At the GLLB-SC level, triclinic Mg3Cd2ZnSe6 in No. 1 (P1 order with 60% unlike pairs) shows an average electron effective mass of 0.18 mₑ.
According to rVV10, trigonal NbSnTe4 in No. 156 has an a of 3.959 Å, a cell parameter along the c axis of 13.80 Å, a crystal density of 6.400 g cm⁻³, a mean nearest-neighbour distance of 2.928 Å, a shortest bond length from Te to its first coordination sphere of 2.880 Å and a maximum distance from Te to its first-shell neighbors of 2.980 Å.
According to PET-OMAD-S (machine-learned potential), monoclinic ordered Sb2Se1.5Te1.5 in No. 5 has a V/N of 29 Å3/atom.
According to optB86b-vdW, rhombohedral CdGeP2 (cadmium germanium phosphide) in No. 160 (on the lattice of PbGeP2) has a mean density of states in a window of roughly ±0.2 eV centred on EF of 0.364 states/eV per atom and a Fermi velocity averaged over the Fermi surface of 3.262 10⁵ m/s.
Experimentally, NaCO2 (P21/c) has a = 3.479 Å (X-ray diffraction, on the paper's own axes). At the GGA-PBEsol level, NaCO2 in P21/c (+1% uniaxial strain along [010]) shows an a of 3.437 Å, a lattice parameter b of 5.316 Å, a cell parameter along the c axis of 10.41 Å, a crystal density of 2.342 g cm⁻³, a mean nearest-neighbour distance of 1.535 Å and a shortest bond length from Na to its first coordination sphere of 2.343 Å.
At the GGA-PBEsol level, rhombohedral IrPtSi4 in No. 166 (at 2 GPa) shows a mean density of states in a window of roughly ±0.2 eV centred on EF of 0.202 states/eV per atom.
According to revPBE, orthorhombic AuSn2Sb2 in No. 41 (remark: doubtful) has a mean density of states in a window of roughly ±0.2 eV centred on EF of 0.490 states/eV per atom.
At the GGA-PBEsol level, MgPbO3 in R3c (remark: without LO-TO splitting) shows a highest-frequency Γ mode without LO–TO splitting of 563 cm^-1.
According to PET-OMat-S (machine-learned potential), trigonal InAl2Sb3 in No. 156 has a formation enthalpy of -0.1 eV per atom.
At the MACE-MPA-0 (machine-learned potential) level, HfZrO4 in Cmmm shows a V/N of 13 Å3/atom.
At the GGA-PBEsol level, tetragonal Mg3Cu2O5 in No. 139 shows a formation enthalpy of -1.9 eV per atom.
At the r²SCAN level, monoclinic Sc2GaAlO6 in No. 8 (remark: doubtful: two programs disagree under PBEsol) shows a directional harmonic mean hole mass ⟨1/mh*⟩⁻¹ of 1.723 mₑ.
According to RPBE, monoclinic ZrVSiGe in No. 6 has a formation enthalpy of -0.4 eV per atom.
Measurements on SiC (P63mc) find a density of 3.22 g/cm³ (4H, 298 K, from lattice parameters) and a = 3.073, c = 10.05 Å (4H). According to rev-vdW-DF2, 4H-silicon carbide in No. 186 (started as P63mc) has a crystal density of 3.187 g cm⁻³, a mean nearest-neighbour distance of 1.891 Å, an a of 3.089 Å, a cell parameter along the c axis of 10.12 Å and a d_min(Si–any atom) of 1.890 Å.
At the GGA-PBE level, rhombohedral ordered Ta0.2Nb0.8C in No. 166 shows a crystal density of 9.038 g cm⁻³, a mean nearest-neighbour distance of 2.237 Å, an a of 3.169 Å, a cell parameter along the c axis of 38.83 Å and an average nearest-neighbor distance at the 6-coordinate C site of 2.241 Å.
According to GGA-PBE, MgZnO2 in R-3m (-1.2% uniaxial strain along [0001]) has a V/N of 10 Å3/atom.
Measurements on unstrained CuBr (F-43m) find a band gap of 3.08 eV. According to optB88-vdW, tetragonal CuBr (cuprous bromide) in No. 129 (on the lattice of CuI) has a computed energy band gap of 1.3 eV.
When PtSn (P63/mmc) is measured, the volume is 19.78 Å³/atom (diffraction). At the LDA level, NiAs-type PtSn in P63/mmc shows a V/N of 19 Å3/atom.
According to GGA-PBEsol, Zn2SeTe in P3m1 has a formation enthalpy of -0.5 eV per atom.
According to PET-OMat-S (machine-learned potential), cubic RbW2O6 in No. 227 has a V/N of 16 Å3/atom.
At the PET-OMat-S (machine-learned potential) level, orthorhombic TiWGe2Si2 in No. 38 shows a formation enthalpy of -0.2 eV per atom.
Experiment gives MnZn3 (α) an ordered moment of 2.5 μB (for Mn, neutron diffraction). At the LDA level, cubic MnZn3 in No. 221 (remark: not the ground state) shows a mean density of states in a window of roughly ±0.2 eV centred on EF of 0.523 states/eV per atom, a Fermi velocity averaged over the Fermi surface of 5.074 10⁵ m/s, a spin polarization ratio near the Fermi energy of -16.35 %, a maximum site-projected spin moment of 2.802 μB, a ν (Hill average) of 0.274 and a longitudinal wave velocity of the polycrystalline aggregate of 4.974 km s⁻¹.
At the r2SCAN+rVV10 level, trigonal Ga3B3N5As in No. 156 (+0.75% biaxial strain in the (0001) plane) shows an a of 2.828 Å, a cell parameter along the c axis of 17.71 Å, a crystal density of 5.234 g cm⁻³, a mean nearest-neighbour distance of 1.721 Å, a shortest bond length from N to its first coordination sphere of 1.505 Å and a maximum distance from N to its first-shell neighbors of 1.720 Å.
At the revTPSS level, LuYZrTa in Pmm2 (-2.25% biaxial strain in the (001) plane) shows a mean density of states in a window of roughly ±0.2 eV centred on EF of 1.186 states/eV per atom and a Fermi velocity averaged over the Fermi surface of 2.369 10⁵ m/s.